compound; space group; case; theory; volume per atom [Å³/atom]; expt.
orthorhombic Ti3TaCN; Amm2, #38; -; DFT (PBEsol); 12.7; -
tetragonal Pt3In; I4/mmm, #139; +2.4% uniaxial strain along [110]; HSE06 hybrid DFT; 16.3; unstrained Pt3In (Pm-3m): volume 15.86 Å³/atom (diffraction)
cubic yttrium(III) oxide; Ia-3, #206; -; DFT (PBEsol); 14.6; volume 14.91 Å³/atom (diffraction)
monoclinic Te2SeSO8; Cm, #8; -0.8% uniaxial strain along [100]; MACE-MPA-0 (machine-learned potential); 16.3; -